r2SCAN meta-GGA run on Ag2CuPS4 (I-4), (100) surface, 8.3 Å film finished: EA = 4.01 eV
r2SCAN+SOC run on V2Ti2MoC5 (R3m, no. 160) finished: density of states within about 0.4 eV of the Fermi energy = 0.437 states/eV per atom
MGGAC run on SbAsP6 (R3) finished: hole effective mass m_h* harmonically averaged over directions = 1.536 mₑ
DD-RSH-CAM+SOC run on Pb8S3SeTe4 (R-3m) finished: theoretical electronic gap between occupied and empty levels = 0.164 eV
MACE-MPA-0 (machine-learned potential) run on ordered SrMg0.25Zn0.75 (Pmm2, no. 25), La_{Sr} (next to 2 Mg and 5 Zn), 1 in every 16 substituted (remark: doubtful: it relaxed to a cell whose proportions differ from the given one's by over 8%) finished: energy of substitution = -0.02 eV
BEEF-vdW run on clinopyroxene NaScGe2O6(001) slab, 8.0 Å thin film finished: EA = 4.16 eV
r2SCAN+D3(BJ) run on Ru2AgAu3O10 (Pmm2) finished: density ρ = 7.574 g/cc, average nearest-neighbour interatomic distance = 1.900 angstrom, a-axis lattice constant = 5.819 angstrom, length of lattice vector b = 6.232 angstrom, c lattice constant = 6.414 angstrom, average bond length from Ag to its 4 closest atoms = 2.299 angstrom
DFT (PBEsol) run on Cr3Rh7(110) slab (C2/m, no. 12), 14.4 Å thin film (remark: not the ground state) finished: average nearest-neighbour interatomic distance = 2.552 angstrom, slab thickness between the outermost nuclei = 13.41 angstrom, shortest interatomic distance = 2.479 angstrom
r2SCAN+rVV10 run on ordered HfSe1.25Te0.75 (Pm, no. 6), two-dimensional structure, 2-layer stack finished: ionization potential = 5.18 eV
DFT (PBEsol) run on AlB2-type MnB2 (P6/mmm, no. 191), As_{Mn}, 1 in every 8 substituted (remark: not the ground state; doubtful: it relaxed to a cell whose proportions differ from the given one's by over 8%) finished: density of states within about 0.4 eV of the Fermi energy = 0.397 states/eV per atom, spin polarization P close to the Fermi level = 3.52 %, net μ_spin per cell = 12.88 Bohr magnetons, maximum site-projected spin moment = 2.284 Bohr magnetons
r2SCAN meta-GGA run on PtPd3Ni4Si8 (Pm, no. 6), neutral V_{Si} (site 5 of 6), 32-atom simulation cell finished: density of states within about 0.4 eV of the Fermi energy = 0.249 states/eV per atom
MVS run on Pt6Cu5Al(010) slab (Cmmm, no. 65), 17.6 Å thin film finished: WF = 4.89 eV
MACE-MPA-0 (machine-learned potential) run on MgYCu4 (F-43m, no. 216), Pt_{Cu}, 1 in every 16 substituted finished: energy of substitution = -1.51 eV
r2SCAN meta-GGA run on MnCoPd3Ni3 (P4mm, no. 99), Li_{Ni} (next to 2 Co, 2 Mn, 6 Ni and 2 Pd), 1 in every 12 substituted finished: a-axis lattice constant = 3.750 angstrom, c lattice constant = 7.306 angstrom, ⟨d⟩ from the doped site to its 12 NNs = 2.594 angstrom, ΔV/V (per-atom volumes) = 0.347 %
DFT (PBEsol) run on CeCu2Si2, thin (100)-oriented layer, roughly 8 Å in thickness, outermost Ce sites occupied by La finished: average nearest-neighbour interatomic distance = 2.476 angstrom, thickness t measured between outermost atomic centres = 6.197 angstrom, d_NN between a substituted site and the rest of the film = 3.122 angstrom
rev-vdW-DF2 run on Sb4SSeTe4 (Cm, no. 8), two-dimensional structure, layer number N = 1 finished: m_e* = 0.11 mₑ
DFT (PBEsol) run on Y2Cu3GaGe4 (P-4m2), neutral Ge-on-Cu antisite (4-fold site), 30-atom cell, from the pure elements finished: E_form = 1.91 eV
HSE06 hybrid DFT run on NaLi5O6 (R32, no. 155) finished: heat of formation = -1.32 eV/atom
optPBE-vdW run on Cs3MnI5 (I4/mcm, no. 140), neutral V_{I} (next to 6 Cs), 36-atom simulation cell finished: theoretical largest eigenvalue gap in the neighborhood of the Fermi level = 2.234 eV, theoretical electronic gap between occupied and empty levels = 0.000 eV
r2SCAN meta-GGA run on Zr4Ir4Fe3Co (P2/m, no. 10) finished: total magnetic moment per atom = 0.77 μ_B/atom
r2SCAN meta-GGA run on MgLaY, thin (100)-oriented layer, roughly 8 Å in thickness, outermost Mg sites occupied by Zn finished: density of states within about 0.2 eV of the Fermi energy = 1.573 states/eV per atom
HSE12s run on Ta5BGe3 (P63/mcm, no. 193) finished: density of states within about 0.4 eV of the Fermi energy = 0.354 states/eV per atom
r2SCAN meta-GGA run on Zr5TiNbBi (Amm2, no. 38) finished: average bond length from Zr to its 10 closest atoms = 3.116 angstrom
HSE06 hybrid DFT run on MoRh2Al(110) slab (P4/mmm, no. 123), 6.0 Å thin film finished: WF = 4.60 eV
r2SCAN meta-GGA run on Cs3RbHg2Sn2 (Pm, no. 6) finished: a-axis lattice constant = 7.087 angstrom, length of lattice vector b = 7.208 angstrom, c lattice constant = 7.535 angstrom
HISS run on Ga3Al2N2P3(010) slab (Cm, no. 8), 5.3 Å thin film (remark: doubtful: it includes the strain energy of another functional's geometry) finished: surface energy = 1.09 J m⁻²
r2SCAN+D3(BJ) run on Zr2Ag3 (I4/mmm, no. 139), Nb_{Zr}, 1 in every 10 substituted finished: energy of substitution = 0.85 eV
BLYP run on Hf2VPt(110) slab (P4/mmm, no. 123), 6.9 Å thin film (remark: doubtful: it includes the strain energy of another functional's geometry) finished: surface energy = 1.52 J m⁻²
DFT (PBEsol) run on CrTiHfN3 (P3m1), (11-20) surface, 6.1 Å film (remark: not the ground state) finished: average nearest-neighbour interatomic distance = 1.992 angstrom, slab thickness between the outermost nuclei = 4.634 angstrom, shortest interatomic distance = 1.922 angstrom
AM05 run on ZnPo (F-43m) finished: theoretical electronic gap between occupied and empty levels = 0.000 eV
HISS run on BaCF (C2/m), (010) surface, 4.3 Å film finished: ionization potential = 5.67 eV
DFT-LDA run on Li2O (P42/mnm, no. 136) finished: theoretical band gap = 3.45 eV [experimental value: Li2O (Fm-3m): optical gap = 6.6 eV (optical absorption)]